Computed values

When Mn substituting for Mo in MoRh4 in C2/m (1 in 6) is calculated with r²SCAN, the substitution energy is -0.23 eV.
When Ni3In in I4/mmm is calculated with GGA-PBEsol (remark: without LO-TO splitting), the top optical phonon is 261 cm-1.
We ran r²SCAN on KZrF5 in Immm and found that its volume is 20.2 Å³/atom. Measurements on KZrF5 (P-1) find a volume of 13.64 Å³/atom (293 K, diffraction).
When a (110) thin film of Mg2Sc3Ni2 (about 11 Å thick, orientation given in the ordered crystal's axes, with cadmium in place of the outermost magnesium) is calculated with HSE06, the computed band gap is 0.00 eV.
We ran HSE06 on a substitutional silver impurity at the magnesium site in Mg2Ni3As in P63/mmc (1 in every 12 substituted) and found that its substitution energy is 1.00 eV.
We ran r²SCAN on a neutral H vacancy (next to 6 Rb) in Rb3KH4 in Pm-3m (32-atom cell, from the pure elements) and found that its defect formation energy is 1.04 eV.
We ran r²SCAN+D3(BJ) on a free-standing 2D crystal of Ta5Te2 in I4/mmm (2L) and found that its density of states within about 0.2 eV of the Fermi level is 0.590 states/eV per atom.
When HfZr2Zn3 in P4/mmm is calculated with GGA-PBEsol, the volume is 17.7 Å³/atom.